Calculated properties

Calculations on rhombohedral yttrium borate (R-3c, no. 167) with DFT-r2SCAN yield a mean atomic volume of 12 Å3/atom. Experimentally, YBO3 (Cmcm) has a volume of 10.89 Å³/atom (diffraction).
Calculations on orthorhombic Cu3Ac2Sr4Ba6O6N6 (Immm, no. 71) with DFT-PBEsol yield a formation energy from the elements of -1.5 eV/atom.
With RPBE, we obtain for Pd2Ag3 (Immm) (remark: on (001)) a PZC (RPBE) of -0.58 V and an areal double-layer capacitance Cdl from DFT-RPBE of 17.7 μF/cm².
Calculations on a dilute O solute in Y4Ta3C7 (R-3m) with DFT-r2SCAN yield an E_sol(O_C) of -8.23 eV, an E_sol(O_C) at the solubility limit of -1.66 eV and a misfit volume of substitutional oxygen on the carbon sublattice of -4.9 Å3.
Calculations on monoclinic SbS2 (C2/m, no. 12) with DD-r²SCANH with spin-orbit coupling yield a calculated energy gap of 1.7 eV.
With r²SCAN+rVV10, we obtain for Hf8Tl2C7 (R-3m) a mean atomic volume of 14 Å3/atom.
With DFT-HSE06, we obtain for Y2HfO5 (P-1) a calculated Eg (direct) of 5.74 eV.
With DFT-HSE06, we obtain for tetragonal ZnLi2Se2 (P-4m2, no. 115) a calculated Eg (direct) of 2.99 eV and a calculated energy gap including spin-orbit interaction of 2.86 eV.
Calculations on orthorhombic strontium orthosilicate (Pnma, no. 62) with DFT-r2SCAN yield a mean atomic volume of 16 Å3/atom.
With DFT-r2SCAN, we obtain for trigonal Co2Fe7(01-11) (P-3m1, no. 164) an E_surf of 2.8 J/m^2.
Calculations on orthorhombic Sn6PtAc2 (Cmmm, no. 65) with DFT-r2SCAN yield an incompressibility of 60 GPa.
Calculations on trigonal Cr8GaTe16 (P-3m1, no. 164) with r²SCAN+rVV10 yield a highest magnetic moment on any atom of 3.09 Bohr magnetons, a spontaneous magnetization of 0.00 T, a spin polarization ratio at the Fermi energy (absolute value) of 0.00 % and a magnetic energy difference ΔE = E_other − EFM (lowest-energy other order) of -5 meV per magnetic atom.
With r²SCAN+rVV10, we obtain for monoclinic DyTlP2Se6 (P21, no. 4) (remark: 4f levels left out) a calculated energy gap of 1.7 eV. Experiment gives it a band gap of 2.03 eV (powder, diffuse reflectance).
Calculations on Ge5Se4S (Cm) with DFT-r2SCAN yield a mean atomic volume of 23 Å3/atom.
Calculations on cubic Al5CuO8(100) (F-43m, no. 216) with DFT-r2SCAN (remark: may be polar) yield an E_surf of 1.2 J/m^2.
Calculations on tetragonal Ga2ZnSe2S2 (P-42m, no. 111) with r²SCAN+rVV10 yield a hydrogenic donor binding energy of 32.5 meV, a hydrogenic donor radius of 23.6 Å and a static dielectric constant for point-charge screening of 9.4.